Computed values

[PBE+D3(BJ)] ordered In0.25Ga0.75S (P3m1): lowest zone-center optical phonon frequency (negative if imaginary) = 21.66 cm-1
[LDA+U] Li3Ru3PdO8 (R-3m), on the lattice of Li3Fe3PdO8 (remark: doubtful: differences from other cells or methods may come from unequal k-meshes, smearings or other settings): DOS near E_F (about ±0.4 eV) = 0.481 states/eV per atom, spin polarisation near the Fermi level = -34.29 %, highest spin magnetic moment among all atomic sites = 0.888 Bohr magnetons
[SevenNet-l3i5 (machine-learned potential)] Al2GaAs3 (I-4m2), +1% biaxial strain in the (110) plane: atomic volume = 24.0 Å³ per atom
[PBEsol] scandium sesquioxide (Sc2O3) (P6/mmm): ρ_calc = 3.145 g/cc, average distance from each atom to its closest neighbor = 2.112 angstrom, lattice constant a = 5.484 angstrom, c = 2.796 angstrom, average distance from the Sc site to its 6 nearest neighbors = 2.112 angstrom [observed: Sc2O3 (body-centred cubic, Ia-3): density = 3.864 g/cm³]
[TPSS] antiperovskite Cr3GaN: theoretical electronic band gap = 0.00 eV
[MACE-MPA-0 (machine-learned potential)] Ir3Ga (Pm-3m) (remark: without LO-TO splitting): top zone-centre optical mode = 168 cm-1
[PW91] Mg6S3SeTe2 (P3m1): E_f = -1.26 eV/atom
[PBEsol] InBN2 (P3m1), on the lattice of GaBN2: total (electronic + ionic) dielectric constant = 13.9
[rVV10] InNaS (Pma2): atomic volume = 27.8 Å³ per atom
[r²SCAN] 1T-tungsten(IV) telluride (remark: doubtful: it includes the strain energy of another functional's geometry): energy relative to the 2H phase = 209.0 meV per atom
[SCAN] B2 RuZr (Pm-3m): E_f = -0.82 eV/atom [observed: formation enthalpy = -137 kJ/mol (calorimetry)]
[HSE06@PBE] Sr3ReH7 (P63/mmc), -1.5% uniaxial strain along [0001]: theoretical min. direct gap = 1.849 eV
[rigid-ion Morse (force field)] ordered CaZr0.5Ti0.5O3 (P4/mmm): atomic volume = 12.7 Å³ per atom
[PET-OMat-S (machine-learned potential)] TiMg (R-3m): atomic volume = 19.1 Å³ per atom
[PBE+D3(BJ)] Sr3SiS (P3m1), at 4 GPa: theoretical electronic band gap = 0.49 eV
[r²SCAN] cubic YOF (F-43m): E_f = -4.21 eV/atom [observed: YOF (R-3m): formation enthalpy = -1235 kJ/mol (powder, 298 K, oxide melt drop solution calorimetry)]
[LDA] GeSc4Te7 (P-3m1) (remark: without LO-TO splitting): top zone-centre optical mode = 256 cm-1
[r²SCAN] Zr2HfO6 (I4/mmm), at 4.5 GPa: lattice constant a = 3.567 angstrom, c = 15.14 angstrom, ρ_calc = 7.881 g/cc, average distance from each atom to its closest neighbor = 2.181 angstrom, d_min(Zr–first shell) = 2.188 angstrom, largest Zr–ligand distance in the first coordination shell = 2.190 angstrom
[optB88-vdW] ordered Ge0.625Si0.375 (Cm), +1% biaxial strain in the (001) plane: total energy per atom referenced to zero strain = 2.046 meV per atom, avg. in-plane stress (+ = tension) = 1.425 GPa
[SevenNet-0 (machine-learned potential)] Ni2CuSn (R3m), +1% biaxial strain in the (0001) plane: atomic volume = 13.5 Å³ per atom [observed: unstrained Ni2CuSn (Fm-3m): volume = 13.05 Å³/atom (diffraction)]
[PBE] SnPtSe4, 2D slab, -1.5% biaxial strain in its plane: theoretical min. direct gap = 1.227 eV
[PBE] NbSeF2 (P4/mmm): atomic volume = 21.2 Å³ per atom
[SevenNet-0+D3(BJ) (machine-learned potential)] ordered Hf0.25Zr0.5Ti0.25O2 (C222), C222 order with 50% unlike pairs: E − E(C222 order, 100% unlike pairs) = 0.968 meV per atom
[LDA] MnSnBi (Fmmm), -1.5% biaxial strain in the (010) plane: magnetization M = 0.97 μ_B/atom